{"compound": "IrCo", "space_group": "Pm, no. 6", "system": "(010) biaxial strain, ε = -1%", "method": "DFT (PBE)", "cell parameter a [angstrom]": 4.525, "cell parameter along the b axis [angstrom]": 2.682, "lattice parameter c [angstrom]": 6.301, "theoretical density [g/cm^3]": 16.36, "avg. NN distance rNN [angstrom]": 2.528, "smallest first-neighbour distance of cobalt [angstrom]": 2.486}
{"compound": "InGaN2", "space_group": "P63mc, no. 186", "system": "P = 2 GPa", "method": "DFT (PBEsol)", "cell parameter a [angstrom]": 3.281, "lattice parameter c [angstrom]": 10.66, "theoretical density [g/cm^3]": 7.107, "avg. NN distance rNN [angstrom]": 1.972}
{"compound": "PbGa2O4", "space_group": "Cc, no. 9", "method": "DFT (PBEsol)", "cell parameter a [angstrom]": 5.254, "cell parameter along the b axis [angstrom]": 9.373, "lattice parameter c [angstrom]": 8.563, "theoretical density [g/cm^3]": 6.468, "avg. NN distance rNN [angstrom]": 1.906, "β (conventional cell) [deg]": 90.00}
{"compound": "CsAuBr2Cl", "space_group": "Cm, no. 8", "method": "DFT (PBEsol)", "cell parameter a [angstrom]": 10.70, "cell parameter along the b axis [angstrom]": 10.74, "lattice parameter c [angstrom]": 7.699, "theoretical density [g/cm^3]": 5.477, "avg. NN distance rNN [angstrom]": 2.690, "β (conventional cell) [deg]": 133.9}
{"compound": "HfZrMn4", "space_group": "P63mc, no. 186", "system": "nonmagnetic calculation", "method": "DFT (PBEsol)", "cell parameter a [angstrom]": 4.843, "lattice parameter c [angstrom]": 8.034, "theoretical density [g/cm^3]": 9.963, "avg. NN distance rNN [angstrom]": 2.540}
{"compound": "TiCrO2Cl2", "space_group": "Pmm2, no. 25", "method": "rVV10", "cell parameter a [angstrom]": 3.285, "cell parameter along the b axis [angstrom]": 3.877, "lattice parameter c [angstrom]": 7.809, "theoretical density [g/cm^3]": 3.384, "avg. NN distance rNN [angstrom]": 2.128}
{"compound": "demicheleite-(Br) (BiSBr)", "system": "+2.25% strain applied along the [010] axis", "measured": "BiSBr (Pnma): a = 8.155, b = 4.064, c = 9.86 Å (powder X-ray diffraction, on the paper's own axes); unstrained BiSBr (Pnma): density = 6.83 g/cm³ (298 K, X-ray)", "method": "PBE+D3(BJ)", "cell parameter a [angstrom]": 8.135, "cell parameter along the b axis [angstrom]": 4.145, "lattice parameter c [angstrom]": 9.584, "theoretical density [g/cm^3]": 6.596, "avg. NN distance rNN [angstrom]": 2.765, "smallest first-neighbour distance of bismuth [angstrom]": 2.623}
{"compound": "HfTiO4", "space_group": "P-4m2, no. 115", "measured": "HfTiO4 (Pbcn): density = 7.21 g/cm³", "method": "DFT (PBE)", "cell parameter a [angstrom]": 3.507, "lattice parameter c [angstrom]": 5.245, "theoretical density [g/cm^3]": 7.475, "avg. NN distance rNN [angstrom]": 1.988}
{"compound": "Ba3Ti2SnO9", "space_group": "Cmmm, no. 65", "method": "DFT (PBEsol)", "cell parameter a [angstrom]": 5.692, "cell parameter along the b axis [angstrom]": 17.08, "lattice parameter c [angstrom]": 4.038, "theoretical density [g/cm^3]": 6.518, "avg. NN distance rNN [angstrom]": 2.148}
{"compound": "ScBi2FeO6", "space_group": "R3, no. 146", "method": "DFT (PBEsol)", "remark": "not the ground state", "cell parameter a [angstrom]": 5.641, "lattice parameter c [angstrom]": 14.07, "theoretical density [g/cm^3]": 7.899, "avg. NN distance rNN [angstrom]": 2.055, "smallest first-neighbour distance of oxygen [angstrom]": 1.952, "longest center-to-vertex distance in the O coordination polyhedron [angstrom]": 2.492}
{"compound": "strontiofluorite (SrF2)", "measured": "a = 5.8 Å (fluorite type), density = 4.28 g/cm³ (single crystal)", "method": "DFT (PBE)", "cell parameter a [angstrom]": 5.848, "theoretical density [g/cm^3]": 4.172, "avg. NN distance rNN [angstrom]": 2.532, "smallest first-neighbour distance of fluorine [angstrom]": 2.532, "longest center-to-vertex distance in the F coordination polyhedron [angstrom]": 2.532}
{"compound": "SbVS4", "space_group": "P-6m2, no. 187", "method": "PBE+D3(BJ)", "cell parameter a [angstrom]": 3.346, "lattice parameter c [angstrom]": 11.91, "theoretical density [g/cm^3]": 4.328, "avg. NN distance rNN [angstrom]": 2.506}
{"compound": "TaVS5", "space_group": "I4mm", "method": "DFT (PBEsol)", "cell parameter a [angstrom]": 6.257, "lattice parameter c [angstrom]": 11.10, "theoretical density [g/cm^3]": 2.997, "avg. NN distance rNN [angstrom]": 2.214, "smallest first-neighbour distance of sulfur [angstrom]": 2.165, "longest center-to-vertex distance in the S coordination polyhedron [angstrom]": 2.338}
{"compound": "MnOsPtGa", "space_group": "R3m, no. 160", "system": "+4.5% strain applied along the [0001] axis", "method": "DFT (PBE)", "cell parameter a [angstrom]": 4.272, "lattice parameter c [angstrom]": 11.10, "theoretical density [g/cm^3]": 14.47, "avg. NN distance rNN [angstrom]": 2.630, "smallest first-neighbour distance of osmium [angstrom]": 2.626, "longest center-to-vertex distance in the Os coordination polyhedron [angstrom]": 2.801}
{"compound": "In2AlAs2Sb", "space_group": "Imm2, no. 44", "method": "DFT (PBEsol)", "cell parameter a [angstrom]": 4.303, "cell parameter along the b axis [angstrom]": 4.335, "lattice parameter c [angstrom]": 18.29, "theoretical density [g/cm^3]": 5.141, "avg. NN distance rNN [angstrom]": 2.600}
{"compound": "InGa4AlP6", "space_group": "Cm", "system": "+1% biaxial strain in the (100) plane", "method": "DFT (PBEsol)", "cell parameter a [angstrom]": 20.10, "cell parameter along the b axis [angstrom]": 3.924, "lattice parameter c [angstrom]": 6.467, "theoretical density [g/cm^3]": 3.949, "avg. NN distance rNN [angstrom]": 2.373, "smallest first-neighbour distance of gallium [angstrom]": 2.332}
{"compound": "In2AsP", "space_group": "P-4m2", "system": "+2.4% biaxial strain in the (001) plane", "method": "DFT (PBEsol)", "cell parameter a [angstrom]": 4.331, "lattice parameter c [angstrom]": 5.817, "theoretical density [g/cm^3]": 5.106, "avg. NN distance rNN [angstrom]": 2.595, "smallest first-neighbour distance of indium [angstrom]": 2.582, "longest center-to-vertex distance in the In coordination polyhedron [angstrom]": 2.636}
{"compound": "SbGa2BN4", "space_group": "Cm", "system": "at 5 GPa", "method": "DFT (PBEsol)", "cell parameter a [angstrom]": 11.30, "cell parameter along the b axis [angstrom]": 2.966, "lattice parameter c [angstrom]": 5.468, "theoretical density [g/cm^3]": 6.425, "avg. NN distance rNN [angstrom]": 1.781}
{"compound": "SrZrPt2Bi2", "space_group": "R3m, no. 160", "system": "(0001) biaxial strain, ε = +2.25%", "method": "DFT (PBEsol)", "cell parameter a [angstrom]": 4.776, "lattice parameter c [angstrom]": 23.37, "theoretical density [g/cm^3]": 10.65, "avg. NN distance rNN [angstrom]": 2.773, "smallest first-neighbour distance of strontium [angstrom]": 3.068, "longest center-to-vertex distance in the Sr coordination polyhedron [angstrom]": 3.425}
{"compound": "WMoS2Se2", "space_group": "P3m1, no. 156", "method": "PBE+D3(BJ)", "cell parameter a [angstrom]": 3.214, "lattice parameter c [angstrom]": 12.45, "theoretical density [g/cm^3]": 7.484, "avg. NN distance rNN [angstrom]": 2.448, "smallest first-neighbour distance of sulfur [angstrom]": 2.406, "longest center-to-vertex distance in the S coordination polyhedron [angstrom]": 2.413}
{"compound": "LuNbSe6", "space_group": "Pm, no. 6", "system": "P = 3 GPa", "method": "PBE+D3(BJ)", "cell parameter a [angstrom]": 5.221, "cell parameter along the b axis [angstrom]": 3.510, "lattice parameter c [angstrom]": 9.215, "theoretical density [g/cm^3]": 7.335, "avg. NN distance rNN [angstrom]": 2.595, "smallest first-neighbour distance of selenium [angstrom]": 2.452}
{"compound": "PbZnTe2", "space_group": "I4/mcm, no. 140", "method": "DFT (PBE)", "cell parameter a [angstrom]": 8.042, "lattice parameter c [angstrom]": 7.146, "theoretical density [g/cm^3]": 7.585, "avg. NN distance rNN [angstrom]": 2.904, "smallest first-neighbour distance of tellurium [angstrom]": 2.722, "longest center-to-vertex distance in the Te coordination polyhedron [angstrom]": 2.722}
{"compound": "Cd2SeTe", "space_group": "R3m, no. 160", "system": "(0001) biaxial strain, ε = +3%", "method": "DFT (PBEsol)", "cell parameter a [angstrom]": 4.584, "lattice parameter c [angstrom]": 21.25, "theoretical density [g/cm^3]": 5.558, "avg. NN distance rNN [angstrom]": 2.707, "smallest first-neighbour distance of cadmium [angstrom]": 2.643, "longest center-to-vertex distance in the Cd coordination polyhedron [angstrom]": 2.817}
{"compound": "MnAu2", "space_group": "I4/mmm, no. 139", "system": "P = 5 GPa", "measured": "MnAu2 (body-centred tetragonal, I4/mmm) at ambient pressure: a = 3.363 Å (powder, Debye-Scherrer X-ray diffraction), density = 15.33 g/cm³ (powder, Debye-Scherrer X-ray diffraction)", "method": "DFT (PBE)", "cell parameter a [angstrom]": 3.352, "lattice parameter c [angstrom]": 8.693, "theoretical density [g/cm^3]": 15.26, "avg. NN distance rNN [angstrom]": 2.750, "smallest first-neighbour distance of manganese [angstrom]": 2.750, "longest center-to-vertex distance in the Mn coordination polyhedron [angstrom]": 2.952}
{"compound": "Pb6S5Se", "space_group": "P-3m1", "method": "DFT (PBEsol)", "cell parameter a [angstrom]": 4.196, "lattice parameter c [angstrom]": 20.57, "theoretical density [g/cm^3]": 7.847, "avg. NN distance rNN [angstrom]": 2.961}
{"compound": "MgNbSc2", "space_group": "Pmm2, no. 25", "system": "P = 8 GPa", "method": "DFT (PBEsol)", "cell parameter a [angstrom]": 2.932, "cell parameter along the b axis [angstrom]": 4.745, "lattice parameter c [angstrom]": 5.464, "theoretical density [g/cm^3]": 4.524, "avg. NN distance rNN [angstrom]": 2.923, "Nb-site bond length averaged over the 12 nearest neighbours [angstrom]": 2.988}
{"compound": "Pd", "space_group": "Fm-3m", "measured": "a = 3.89 Å (fcc, 298 K), density = 12.02 g/cm³ (cubic, 293 K)", "method": "DFT (PBE)", "cell parameter a [angstrom]": 3.942, "theoretical density [g/cm^3]": 11.54, "avg. NN distance rNN [angstrom]": 2.787}
{"compound": "ReRu", "space_group": "P3m1, no. 156", "method": "DFT (PBEsol)", "cell parameter a [angstrom]": 2.725, "lattice parameter c [angstrom]": 21.65, "theoretical density [g/cm^3]": 17.13, "avg. NN distance rNN [angstrom]": 2.659, "min. NN distance for Ru [angstrom]": 2.639}
{"compound": "RuPt2Ni", "space_group": "P4/mmm", "method": "DFT (PBEsol)", "cell parameter a [angstrom]": 3.774, "lattice parameter c [angstrom]": 3.790, "theoretical density [g/cm^3]": 16.92, "avg. NN distance rNN [angstrom]": 2.669, "smallest first-neighbour distance of platinum [angstrom]": 2.669, "longest center-to-vertex distance in the Pt coordination polyhedron [angstrom]": 2.674}
{"compound": "Sn3SiO8", "space_group": "C2/m, no. 12", "method": "DFT (PBEsol)", "cell parameter a [angstrom]": 9.124, "cell parameter along the b axis [angstrom]": 6.169, "lattice parameter c [angstrom]": 4.672, "theoretical density [g/cm^3]": 6.468, "avg. NN distance rNN [angstrom]": 1.905, "β (conventional cell) [deg]": 90.12}
{"compound": "GaAl7As4Sb4", "space_group": "Cm, no. 8", "system": "(100) biaxial strain, ε = +3%", "method": "DFT (PBEsol)", "cell parameter a [angstrom]": 28.08, "cell parameter along the b axis [angstrom]": 4.304, "lattice parameter c [angstrom]": 7.439, "theoretical density [g/cm^3]": 4.001, "avg. NN distance rNN [angstrom]": 2.548, "smallest first-neighbour distance of arsenic [angstrom]": 2.487}
{"compound": "Ba3ZrTi2O9", "space_group": "Cmm2", "method": "DFT (PBEsol)", "cell parameter a [angstrom]": 5.697, "cell parameter along the b axis [angstrom]": 17.10, "lattice parameter c [angstrom]": 4.159, "theoretical density [g/cm^3]": 6.091, "avg. NN distance rNN [angstrom]": 2.111, "smallest first-neighbour distance of barium [angstrom]": 2.774}